Computed values

1. Pd2GeSi (Pmc21, No. 26), +2% strain along the [001] axis, no transverse cell relaxation: MACE-MPA-0 (machine-learned potential) total energy per atom referenced to zero strain 3.757 meV per atom, uniaxial normal stress (compression negative) 3.755 GPa
2. willemite-II Si3N4 (I-43d), +1.12% shear strain between [001] and [110]: GFN1-xTB (tight binding) (remark: doubtful) directionally averaged hole effective mass (harmonic mean) 2.342 m₀
3. Cs2Sn2Cl3Br3 (P-4m2): DFT (PBE) mean atomic volume 38 Å³ per atom
4. Cd3Al5 (P2/m, No. 10): r2SCAN meta-GGA density of states N(E) averaged over approximately E_F ± 0.2 eV 0.339 states/eV per atom
5. BaTiO2Te (I4mm, No. 107), at the lattice parameters of PbTiO2Te: r2SCAN meta-GGA calculated VBM–CBM gap 0.0 eV
6. CdHgTe2 (P3m1, No. 156), uniaxial strain ε = +1% along [11-20]: DFT (PBE) (remark: without LO-TO splitting) maximum zone-center phonon frequency (no LO-TO splitting) 133 cm^-1
7. Mn4Co8Ga3Ge (R-3m): DFT (PBE) formation energy -0.2 eV atom⁻¹
8. InAlSb2 (P-4m2, No. 115): DFT (PBEsol) calculated smallest direct gap 0.488 eV
9. ZnCdSn2O6 (Cm, No. 8): SevenNet-l3i5 (machine-learned potential) mean atomic volume 14 Å³ per atom
10. WReS2Se2 (P3m1, No. 156): PBE+D3(BJ) density of states N(E) averaged over approximately E_F ± 0.2 eV 0.493 states/eV per atom
11. LiFe6SnGe3 (R3m), -0.8% biaxial strain in the (0001) plane: DFT (PBEsol) (remark: doubtful) net magnetization 0.9 μ_B/atom
12. InAl5P2As4 (Pmm2, No. 25), (010) in-plane biaxial strain of +1.2%: PET-OMat-S (machine-learned potential) total energy per atom referenced to zero strain 2.914 meV per atom, average in-plane stress (tensile positive) 1.655 GPa
13. RbBe2BO3F2 (R32, No. 155), uniaxial strain ε = -3% along [0001]: HSE06@PBE calculated smallest direct gap 8.106 eV [experimental value: unstrained RbBe2BO3F2 (R32): optical gap 8.18 eV (UV absorption edge)]
14. AlH3 (R-3c, No. 167), uniaxial strain ε = +1% along [0001]: r2SCAN meta-GGA wavenumber of the lowest-lying optical phonon at the Brillouin zone centre (negative if imaginary) 321.8 cm^-1
15. ScNbO4 (Cmmm, No. 65), +4.5% [001]/[100] shear strain: r2SCAN meta-GGA effective mass of electrons 0.87 m₀
16. spinel MgRh2O4, (111) in-plane biaxial strain of +2%: MACE-MPA-0 (machine-learned potential) total energy per atom referenced to zero strain 5.985 meV per atom, average in-plane stress (tensile positive) 4.180 GPa
17. Mn2STe (R-3m), +1.2% uniaxial strain along [0001]: PET-OMat-S (machine-learned potential) mean atomic volume 19 Å³ per atom
18. CoAgCu2 (P2/m): EAM (force field) bulk elastic modulus 126 GPa
19. Bi2FeInO6 (R3, No. 146): LDA+U net magnetization 0.5 μ_B/atom
20. TiSiC2 (R3m, No. 160): PET-MAD-S 1.6 (machine-learned potential) formation energy -0.2 eV atom⁻¹
21. Ca5Fe17Ge8 (Amm2): DFT (PBE) net magnetization 1.1 μ_B/atom
22. SnSi2O6 (C222, No. 21), +3% biaxial strain in (100), no Poisson relaxation: HSE06@PBE calculated smallest direct gap 4.611 eV
23. SrAlSnH (P3m1, No. 156): r2SCAN meta-GGA formation energy -0.5 eV atom⁻¹
24. CuAu-ordered InGaP2 (P-4m2, No. 115): r2SCAN meta-GGA calculated VBM–CBM gap 1.6 eV [experimental value: Ga0.5In0.5P (alloy, F-43m): band gap 1.9 eV (298 K, direct, random alloy (disordered Ga/In))]